DFT results

[PET-OMat-S (machine-learned potential)] Cs2AgAuCl6 (space group I4/mmm), +0.8% uniaxial strain along [001]: mean atomic volume = 32.4 A^3/atom [experimental value: unstrained Cs2AgAuCl6 (I4/mmm): volume = 29.98 Å³/atom (diffraction)]
[r²SCAN] BaAgAlGa2 (space group Imm2): DOS near EF (about ±0.2 eV) = 0.384 states/eV per atom
[HISS] HfWS3Se (space group R3m, #160): theoretical band gap Eg = 0.00 eV
[HSE06] Sn2Ge2SeSTe2 (space group Pm, #6), at 1 GPa: longest Se bond length in the first coordination shell = 3.017 Å, volumetric change = -2.832 %
[SevenNet-0 (machine-learned potential)] Ti5GeSi2 (space group I4/mcm, #140): formation energy = -0.78 eV/atom
[EAM (force field)] L12 Au3Cu, -1% biaxial strain in the (111) plane: strain-induced change in total energy = 2.291 meV atom⁻¹, average in-plane normal stress (+ tensile, − compressive) = -2.447 GPa
[HLE16] lanthanum zirconate pyrochlore, +2% biaxial strain in the (001) plane (remark: doubtful): reciprocal of the direction-averaged inverse hole effective mass = 0.963 m_0
[HSE06] Na2Se5 (space group C2/m, #12): shortest center-to-vertex distance in the Na coordination polyhedron = 3.028 Å, longest Na bond length in the first coordination shell = 3.595 Å
[LDA] ZrPd5Ga (space group P4/mmm, #123) (remark: doubtful: it includes the strain energy of another functional's geometry): formation energy = -0.72 eV/atom
[PBEsol] ZnNbVO6 (space group Cm, #8): reciprocal of the direction-averaged inverse hole effective mass = 1.523 m_0
[HSE06] AgCd2AlSe4 (space group P1), P1 order with 50% unlike pairs: calculated density = 5.207 g/cm³, mean nearest-neighbour (NN) spacing = 2.494 Å, a = 7.940 Å, lattice constant b = 8.269 Å, c-axis length = 8.499 Å
[r²SCAN] TaGe (space group Cmmm): mean atomic volume = 19.3 A^3/atom